First-principles data

crystal & space group & system & theory & remark & result & expt. \\
\hline
InGaAl2Sb2As2 & Cm & - & DFT (LDA) & - & calculated band-gap energy 0.24 eV & - \\
In2AlPd9 & Immm & +2.4% biaxial strain in the (001) plane, other dimensions held & DFT-r2SCAN & - & mean nearest-neighbor separation 2.722 Å; shortest bond length from In to its first coordination sphere 2.823 Å; first-shell In bond distance (max.) 2.927 Å & - \\
W2VMo & F-43m & - & DFT-PBEsol & - & intrinsic resistivity at 300 K 4.2 μΩ·cm & - \\
ordered Mg0.2Zn0.8S & I-4m2 & - & DFT-PBEsol & - & effective mass of electrons 0.18 m_0 & - \\
SnLiAs & P63mc & - & PET-MAD-S 1.6 (machine-learned potential) & without LO-TO splitting & highest optical phonon frequency at Γ 275 cm-1 & - \\
HgW8 & I4/mmm & +3.6% uniaxial strain along [001] & DFT-HSE06 & - & mean density of states in a window of roughly ±0.2 eV centred on EF 0.563 states/eV per atom; energy difference ΔE with respect to the unstrained lattice 21.41 meV per atom; uniaxial tensile stress (negative in compression) 11.58 GPa & - \\
Al2AsSb & P-4m2 & -1.5% uniaxial strain along [110] & MS2 & - & energy difference ΔE with respect to the unstrained lattice 1.252 meV per atom; uniaxial tensile stress (negative in compression) -1.006 GPa & - \\
Mg2HgZn3Se6 & P3m1 & - & DFT-HSE06 & - & formation energy from the elements -0.94 eV/atom & - \\
In4BAs3Sb2 & R3m & - & DFT-r2SCAN & - & mean density of states in a window of roughly ±0.2 eV centred on EF 0.072 states/eV per atom & - \\
Ga2BaS2Te2 & Cccm & - & DFT-PBEsol & - & compression modulus 29 GPa & - \\
Ta8Al & I4/mmm & - & PET-OMAD-S (machine-learned potential) & - & V/N 17.5 Å^3/atom & - \\
AgAu3Zr2 & P4mm & - & DFT-PBEsol & - & V/N 18.3 Å^3/atom & - \\
rhombohedral Al4C3 & - & +2.25% shear strain between [1-100] and [0001] & DFT-r2SCAN & - & frequency of the lowest Γ-point optical mode (negative values denote imaginary frequencies) 176.9 cm-1; one-third of the trace of the high-frequency dielectric tensor 7.248; direction-averaged n(0) 2.692 & unstrained Al4C3 (R-3m): refractive index = 2.7 (at 589 nm, single value) \\
ZnCd3Se3Te & Pm & -2.4% biaxial strain in the (010) plane & DFT-HSE06 & - & calculated lowest direct bandgap 1.649 eV; energy difference ΔE with respect to the unstrained lattice 7.801 meV per atom; average in-plane stress (σxx + σyy)/2 (tensile > 0) -1.754 GPa & - \\
B2 CoTi & - & +1% biaxial strain in the (110) plane & DFT-r2SCAN & without LO-TO splitting & highest optical phonon frequency at Γ 243 cm-1 & - \\
PdNb2Si2 & Immm & +1.5% uniaxial strain along [100] & DFT-HSE06 & - & mean density of states in a window of roughly ±0.2 eV centred on EF 0.217 states/eV per atom; energy difference ΔE with respect to the unstrained lattice 2.528 meV per atom; uniaxial tensile stress (negative in compression) 3.589 GPa & - \\
SnKFI2 & P21/m & +1.5% biaxial strain in the (001) plane & r2SCAN+D3(BJ) & - & first-shell I bond distance (max.) 3.199 Å; perpendicular strain ε⊥ along the (001) normal -1.453 % & - \\
CuMn & P4/mmm & - & PBEsol+SOC & - & net spin moment 0.01 μB per atom & - \\
LiAsF6 & Fm-3m & - & DFT-r2SCAN & - & frequency of the lowest Γ-point optical mode (negative values denote imaginary frequencies) -59.72 cm-1 & - \\
CaN6 & Fddd & - & DFT-r2SCAN & - & V/N 13.2 Å^3/atom & - \\
MgPtIn & F-43m & - & DFT-PBEsol & - & formation energy from the elements -0.56 eV/atom & - \\
HfLi2K2Se4 & C2/m & - & DFT-HSE06 & - & formation energy from the elements -1.47 eV/atom & - \\
Zr4Fe2Pd2Bi3Sb & C2 & - & DFT-HSE06 & - & frequency of the lowest Γ-point optical mode (negative values denote imaginary frequencies) 74.87 cm-1 & - \\
TaVTi4Ga2 & I4/mmm & -2% biaxial strain in the (001) plane & DFT-r2SCAN & - & perpendicular strain ε⊥ along the (001) normal 4.290 % & - \\
Co2CaSiSb & I4mm & +1.2% biaxial strain in the (001) plane & DFT-r2SCAN & without LO-TO splitting & highest optical phonon frequency at Γ 377 cm-1 & - \\
AuScGe & P63mc & - & DFT-PBEsol & - & V/N 18.2 Å^3/atom & volume = 18.34 Å³/atom (diffraction) \\
CsCl-type AlRu & - & -3% uniaxial strain along [111] & DFT-HSE06 & - & V/N 12.9 Å^3/atom & unstrained AlRu (Pm-3m): volume = 13.39 Å³/atom (diffraction) \\
InNiZr2 & P4/mmm & - & DFT-HSE06 & - & V/N 19.0 Å^3/atom & - \\
Sc4CS2 & Cmmm & on the lattice of Y4CS2 & HSE03 & - & mean density of states in a window of roughly ±0.2 eV centred on EF 0.660 states/eV per atom & - \\
TiWSi3C5 & P3m1 & -2.4% uniaxial strain along [11-20] & DFT-r2SCAN & doubtful: the cells may differ in a second way, such as a distortion that only some of them made, so their differences needn't come from the stated change & mean nearest-neighbor separation 1.906 Å; shortest bond length from Ti to its first coordination sphere 1.967 Å; first-shell Ti bond distance (max.) 2.121 Å; mean transverse strain ε_trans 0.587 % & - \\
Tl2NaKCl4 & P2/m & on the lattice of KNaTl2Br4 & HSE06+BSE & - & index of refraction n at a wavelength of 589 nm accounting for electron-hole attraction 2.040 & - \\
NaCaLaBr6 & P3 & - & DFT-HSE06 & - & calculated lowest direct bandgap 5.071 eV & - \\